Calculated properties

At the PET-OMat-S (machine-learned potential) level, ordered InAs0.4Sb0.6 [R3m] shows an arithmetic mean of the Voigt and Reuss shear moduli of 18.53 GPa, a VRH Young's modulus of 48.13 GPa, an elastic stiffness constant C11 of 68.82 GPa, an elastic stiffness constant C12 of 28.47 GPa, an elastic stiffness constant C13 of 21.40 GPa and an elastic stiffness constant C33 of 78.51 GPa.
According to DFT (PBE), Zr5WN6 [C2/m] (remark: doubtful: it includes the strain energy of another functional's geometry) has a formation enthalpy of -1.44 eV per atom.
According to r2SCAN+D3(BJ), Mo2SSe2Te [Pm] has a volume of 21.0 Å³/atom.
According to SevenNet-0 (machine-learned potential), Ti2InN [P6_3/mmc] (-2.25% uniaxial strain along [11-20], other dimensions held) has an energy relative to the unstrained structure of 4.412 meV/atom and a σ (uniaxial, tension positive) of -4.423 GPa.
At the HSE06@PBE level, ordered Ba0.5Sr0.5ZrO3 [Amm2] (+2.4% biaxial strain in the (001) plane) shows a calculated band-gap energy of 4.87 eV.
At the PBE+D3(BJ) level, Mo3ReS5Se3 [P3m1] (-1.6% biaxial strain in the (0001) plane) shows an a of 3.159 angstrom, a unit-cell parameter c of 24.60 angstrom, a D_calc of 6.804 g/cc, a mean nearest-neighbor separation of 2.434 angstrom, a d_min(Re–first shell) of 2.391 angstrom and a longest Re–X distance (X = first-shell neighbor) of 2.394 angstrom.
According to SevenNet-0 (machine-learned potential), rhombohedral perovskite KNbO3 has a volume of 13.7 Å³/atom. As measured, KNbO3 (P4mm) has a volume of 12.98 Å³/atom (diffraction).
At the GW (G0W0@PBE) level, HfPtS4 [P2/m] (-3.6% biaxial strain in the (100) plane) shows a calculated minimum direct energy gap of 1.495 eV.
According to optB88-vdW, TaSnS2Se2 [P3m1] (-1.6% biaxial strain in the (0001) plane) has a calculated band-gap energy of 0.00 eV.
According to PET-MAD-S 1.6 (machine-learned potential), In3Ga3P5As [P3m1] (+1.5% shear strain between [1-100] and [0001]) has an energy relative to the unstrained structure of 0.529 meV/atom and a τ_shear of 0.468 GPa.
At the DFT (PBE) level, NiFe [R-3m] shows a formation enthalpy of 0.01 eV per atom.
At the SevenNet-l3i5 (machine-learned potential) level, Mg4Zn3O7 [Cm] shows a lowest zone-center optical phonon frequency (negative if imaginary) of 116.9 cm^-1.
According to DFT (PBE), HfTa3O8 [Immm] (at 3 GPa) has a calculated band-gap energy of 0.00 eV.
At the WC level, MoVN2 [P4/mmm] (at 20 GPa) (remark: doubtful) shows a D(E) averaged from about 0.2 eV below to about 0.2 eV above E_F of 0.687 states/eV per atom.
At the PBE+D3(BJ) level, 2H-WSe2 (-0.5% biaxial strain in the (0001) plane) shows an a of 3.264 angstrom, a unit-cell parameter c of 12.81 angstrom, a D_calc of 9.598 g/cc, a mean nearest-neighbor separation of 2.533 angstrom, a d_min(Se–first shell) of 2.533 angstrom and a longest Se–X distance (X = first-shell neighbor) of 2.533 angstrom. In the lab, unstrained WSe2 (P63/mmc) shows a = 3.29, c = 12.97 Å (diffraction) and a density of 9.2 g/cm³.
At the DFT (PBE) level, ordered ZnSn0.5Si0.5O3 [R3] shows a directionally averaged hole effective mass (harmonic mean) of 2.259 m₀.
According to DFT (PBE), cubic SrTiO3 (+1% biaxial strain in the (001) plane) has an energy relative to the unstrained structure of 2.374 meV/atom and an average in-plane normal stress (+ tensile, − compressive) of 3.314 GPa.
At the SevenNet-l3i5 (machine-learned potential) level, ordered SnTe1.5Se0.5 [R-3m] shows a bulk modulus of 20 GPa.
According to WC, NiCu7In4 [P-3m1] (at 16 GPa) has a D(E) averaged from about 0.4 eV below to about 0.4 eV above E_F of 0.245 states/eV per atom.
At the DFT (PBEsol) level, PbCdTe2O6 [Pm] shows an electron band mass of 1.47 m₀.
According to PW91, GeSi2C2 [R3m] (remark: doubtful: it includes the strain energy of another functional's geometry) has a formation enthalpy of 0.25 eV per atom.
According to r2SCAN meta-GGA, AgCu2Al3 [P2/m] (+2.25% shear strain between [100] and [010]) has a D(E) averaged from about 0.2 eV below to about 0.2 eV above E_F of 0.292 states/eV per atom, an energy relative to the unstrained structure of 0.815 meV/atom and a τ_shear of 0.820 GPa.
At the PET-OMat-S (machine-learned potential) level, ordered CuGa0.5Al1.5 [Pmmm] shows an arithmetic mean of the Voigt and Reuss shear moduli of 39.17 GPa and a VRH Young's modulus of 101.3 GPa.
At the PET-OMAD-S (machine-learned potential) level, Be [P6_3/mmc] (+1.6% biaxial strain in the (0001) plane, other dimensions held) shows an energy relative to the unstrained structure of 3.560 meV/atom and an average in-plane normal stress (+ tensile, − compressive) of 4.458 GPa.